{"formula": "solid hydrogen peroxide (HO)", "sg": "P41212", "case": "+2.4% biaxial strain in the (110) plane", "xc": "rVV10", "theoretical band gap [eV]": 4.32}
{"formula": "Cd4MnSe2Te3", "sg": "Imm2", "xc": "HSE", "remark": "not the ground state", "lowest optical phonon at the zone centre (negative if imaginary) [cm⁻¹]": 30.86}
{"formula": "Bi4SOSe2Cl4", "sg": "Cm", "case": "+3% uniaxial strain along [001]", "xc": "LDA", "volume [Å³ per atom]": 25.4}
{"formula": "Be2STe", "sg": "I-42d, no. 122", "xc": "GGA-PBEsol", "lowest optical phonon at the zone centre (negative if imaginary) [cm⁻¹]": 119.7, "mean electronic relative permittivity": 6.817, "long-wavelength refractive index (mean over directions)": 2.611, "birefringence (extraordinary less ordinary index)": 0.007}
{"formula": "CsRbO2", "sg": "C2221, no. 20", "xc": "MACE-MPA-0 (machine-learned potential)", "bulk modulus [GPa]": 21}
{"formula": "Sc4InB2S", "sg": "P-6m2, no. 187", "xc": "r²SCAN", "density of states within about 0.2 eV of the Fermi level [states/eV per atom]": 0.640}
{"formula": "AgAu2In", "sg": "P4/mmm, no. 123", "xc": "r²SCAN", "density [g/cm³]": 13.85, "mean distance to the nearest neighbour [Å]": 2.907, "lattice constant a [Å]": 4.430, "lattice constant c [Å]": 3.766, "mean distance from the Ag site to its 12 nearest neighbours [Å]": 2.982}
{"formula": "MgCoSb", "sg": "F-43m, no. 216", "xc": "HISS", "density of states within about 0.4 eV of the Fermi level [states/eV per atom]": 0.533}
{"formula": "LuOH", "sg": "R-3m, no. 166", "xc": "RS-DDH", "theoretical band gap [eV]": 4.53}
{"formula": "InAlTe3", "sg": "P21/m, no. 11", "xc": "rVV10", "volume [Å³ per atom]": 35.7}
{"formula": "AgAcPb2Se4", "sg": "I4/mmm, no. 139", "case": "constrained to the NaAcPb2Se4 lattice", "xc": "GGA-PBEsol", "lowest optical phonon at the zone centre (negative if imaginary) [cm⁻¹]": -51.65}
{"formula": "YZr2Pt2Rh", "sg": "I4mm", "xc": "vdW-DF2", "density of states within about 0.4 eV of the Fermi level [states/eV per atom]": 0.907}
{"formula": "Mg3Cd4S5Se2", "sg": "R3m, no. 160", "xc": "MACE-MPA-0 (machine-learned potential)", "lowest optical phonon at the zone centre (negative if imaginary) [cm⁻¹]": 23.55}
{"formula": "ZnFeP2O7", "sg": "P1", "xc": "PBEsol+DMFT", "largest lasting moment of a d shell in the paramagnet [μB]": 3.863, "largest instantaneous moment of a d shell [μB]": 3.881}
{"formula": "NbVRh2Pt2Zn2", "sg": "C222", "xc": "GGA-PBEsol", "remark": "doubtful: it relaxed to a cell whose proportions differ from the given one's by over 8%", "energy of mixing from NbRhPtZn and VRhPtZn in the I-4m2 structure [meV/atom]": 4.900, "Poisson's ratio (Hill average)": 0.337, "longitudinal speed of sound in a polycrystal [km/s]": 5.217, "transverse speed of sound in a polycrystal [km/s]": 2.587, "elastic Debye temperature [K]": 357.7}
{"formula": "AuNiP", "sg": "P4/nmm, no. 129", "xc": "WC", "density of states within about 0.2 eV of the Fermi level [states/eV per atom]": 0.722}
{"formula": "TaMo3N4", "sg": "P-3m1", "xc": "GGA-PBEsol", "energy of formation [eV per atom]": -0.72}
{"formula": "AgAl3As2Te2", "sg": "P-4m2, no. 115", "xc": "PBEsol+D3(BJ)", "energy of formation [eV per atom]": -0.25}
{"formula": "Hg5S4Se", "sg": "Imm2", "xc": "HSE", "theoretical smallest direct gap [eV]": 0.191}
{"formula": "MoW3", "sg": "Immm", "case": "+2% biaxial strain in the (010) plane", "xc": "LDA", "density of states within about 0.2 eV of the Fermi level [states/eV per atom]": 0.505, "mean Fermi velocity [10⁵ m/s]": 7.263, "energy relative to the unstrained cell [meV/atom]": 19.86, "mean in-plane stress, positive in tension [GPa]": 9.951}
{"formula": "BaYTe2", "sg": "P4/mmm", "xc": "WC", "density of states within about 0.2 eV of the Fermi level [states/eV per atom]": 0.460, "mean Fermi velocity [10⁵ m/s]": 5.959}
{"formula": "K2PdH6", "sg": "Fm-3m, no. 225", "case": "constrained to the Rb2PdH6 lattice", "xc": "GGA-PBEsol", "static permittivity": 7.6}
{"formula": "BaSnO3", "sg": "Pnma, no. 62", "xc": "GGA-PBEsol", "volume [Å³ per atom]": 18.0, "experiment": "BaSnO3 (Pm-3m): volume = 13.87 Å³/atom (diffraction)"}
{"formula": "Cd2Pb3S3Se2", "sg": "Imm2, no. 44", "case": "constrained to the Cd2Hg3S3Se2 lattice", "xc": "GGA-PBEsol", "lowest optical phonon at the zone centre (negative if imaginary) [cm⁻¹]": -79.34}
{"formula": "Al6SbAs5", "sg": "Cm", "case": "on the lattice of Ga6SbAs5", "xc": "optB86b-vdW", "remark": "doubtful: the gap is so narrow that the bands may be crossed or inverted", "theoretical smallest direct gap [eV]": 0.230}
{"formula": "Co3Cu", "sg": "P4/mmm, no. 123", "xc": "EAM (force field)", "remark": "without LO-TO splitting", "top optical phonon [cm⁻¹]": 310}
{"formula": "Ta9Sn2Pb", "sg": "C2/m", "case": "-3.6% biaxial strain in the (100) plane", "xc": "GGA-PBEsol", "volume [Å³ per atom]": 18.2}
{"formula": "Ti3WAu2", "sg": "P4/mmm, no. 123", "xc": "WC", "remark": "doubtful", "net moment [μB per atom]": 0.15}
{"formula": "TiNiSi4", "sg": "P4/mmm, no. 123", "case": "(100) biaxial strain, ε = -1.6%", "xc": "GGA-PBEsol", "volume [Å³ per atom]": 14.2}
{"formula": "Mo3N", "sg": "P6322", "xc": "r²SCAN", "density [g/cm³]": 9.545, "mean distance to the nearest neighbour [Å]": 2.078, "lattice constant a [Å]": 5.053, "lattice constant c [Å]": 4.749, "mean distance from the Mo site to its 2 nearest neighbours [Å]": 2.078}
{"formula": "LiTiRuBi", "sg": "F-43m, no. 216", "xc": "LDA", "energy of formation [eV per atom]": -0.33}
{"formula": "LiTaIrAl", "sg": "F-43m", "case": "+4.5% biaxial strain in the (001) plane", "xc": "r²SCAN", "energy relative to the unstrained cell [meV/atom]": 48.34, "mean in-plane stress, positive in tension [GPa]": 11.58}